Q: What does DFT (PBE) give for ZrMoN2 in R-3m (+1.5% biaxial strain in the (10-10) plane)?
A: The volume is 11.2 Å³ per atom.

Task: estimate the SCAN result for CoMg in P-6m2.
Answer: mean density of states in a window of roughly ±0.2 eV centred on EF 0.843 states/eV per atom, avg. Fermi velocity vF 3.487 10⁵ m/s, DOS spin polarization near EF -63.47 % and highest spin magnetic moment among all atomic sites 1.812 μ_B

In the lab, unstrained BN (F-43m) shows a volume of 5.91 Å³/atom (diffraction).
Q: What does GFN1-xTB (tight binding) give for BN in Fmm2 (+4.5% biaxial strain in the (010) plane)?
A: The volume is 10.0 Å³ per atom.

Measurements on unstrained O2Si (α-quartz, P3121) find a band gap of 8.9 eV.
Q: What does r2SCAN+D3(BJ) give for alpha-quartz O2Si (+3% [1-100] uniaxial strain, lateral dimensions fixed)?
A: The computed Eg is 6.43 eV.

Experimentally, unstrained GeNi2O4 (spinel, Fd-3m) has an ordered moment of 2.2 μB (for Ni, neutron diffraction).
Task: estimate the DFT (PBEsol) result for spinel GeNi2O4 ((001)-plane biaxial strain: +0.75%).
Answer: hole effective mass (harmonic mean over directions) 1.631 m_0, highest spin magnetic moment among all atomic sites 1.539 μ_B, energy relative to the unstrained structure 0.960 meV atom⁻¹ and average of the two in-plane principal stresses (tension taken as positive) 2.174 GPa

Task: estimate the DFT (PBE) result for rutile (O2Ti).
Answer: structural energy difference relative to the Pnma form 20.94 meV atom⁻¹

Task: estimate the HSE06@PBE result for GeS2Sn in Pma2.
Answer: computed direct gap Eg,dir 1.162 eV

Q: What does DFT (r2SCAN) give for PdPtTe4 in P21/c (-1.2% [001] uniaxial strain)?
A: The volume is 24.5 Å³ per atom.

Task: estimate the PET-OMat-S (machine-learned potential) result for hexagonal WC in P-6m2 (+1% biaxial strain in the (0001) plane).
Answer: energy relative to the unstrained structure 5.313 meV atom⁻¹ and average of the two in-plane principal stresses (tension taken as positive) 7.902 GPa

Q: What does DFT (PBEsol) give for C2GeSi2 in R3m?
A: The lattice parameter a is 3.206 angstrom, the unit cell dimension c is 41.68 angstrom, the crystal density is 4.103 g/cc, the average nearest-neighbor distance is 1.960 angstrom, the minimum first-shell coordination distance d_min of Si is 1.875 angstrom and the first-shell Si bond distance (max.) is 2.359 angstrom.

Q: What does PW91 give for Ge2MgO6Zn in R3 ((0001)-plane biaxial strain: +2%)?
A: The computed direct gap Eg,dir is 2.837 eV.

Q: What does DFT (PBE) give for N8PbSi5 in R-3m?
A: The volume is 9.6 Å³ per atom.